## BeTe [F-43m, cubic]
DD-RSH-CAM with spin-orbit coupling results
calculated energy gap: 2.63 eV
lab value: band gap 2.8 eV

## Fe5Rh4Al [Amm2, orthorhombic]
r2SCAN meta-GGA results
calculated energy gap: 0.00 eV

## Zn3HfZr5N9 [Cm, monoclinic]
r2SCAN meta-GGA results
calculated energy gap: 0.00 eV

## Ag3HgRu4O12 [R3, rhombohedral]
r2SCAN meta-GGA results
calculated energy gap: 0.00 eV

## RbAlGeO4 [Pna21, orthorhombic]
HSE06 hybrid DFT results
calculated energy gap: 5.62 eV

## MgRu(SO4)2 [C2/m]
HSEsol results
calculated energy gap: 3.45 eV

## In2Cr3O12 [R-3]
r2SCAN meta-GGA results
calculated energy gap: 2.78 eV

## Sr3SiN3 [R-3, rhombohedral]
G0W0 with spin-orbit coupling results
calculated energy gap: 0.58 eV

## monoclinic Dy2O3 [C2/m, monoclinic]
DFT-LDA results
remark: 4f levels left out
calculated energy gap: 3.98 eV
lab value: Dy2O3 (Ia-3): band gap 4.9 eV (optical edge)

## SnNb3O6 [P63/mcm]
r2SCAN meta-GGA results
calculated energy gap: 0.00 eV

## NiOs15As32 [C2/m, monoclinic]
HSE06 hybrid DFT results
calculated energy gap: 1.16 eV

## YInS2 [R-3m]
HSE06 hybrid DFT results
calculated energy gap: 1.51 eV

## Cd6Zn(SH)S6Cl [Pm]
r2SCAN+rVV10 results
calculated energy gap: 1.67 eV

## Ba2TeSe5 [Pmmn, orthorhombic]
HSE06 hybrid DFT results
calculated energy gap: 1.94 eV

## CuNO3 [R-3c, rhombohedral]
r2SCAN+U+rVV10 results
calculated energy gap: 1.11 eV

## Sr7HgO8 [Fm-3m]
HSE06 hybrid DFT results
calculated energy gap: 2.67 eV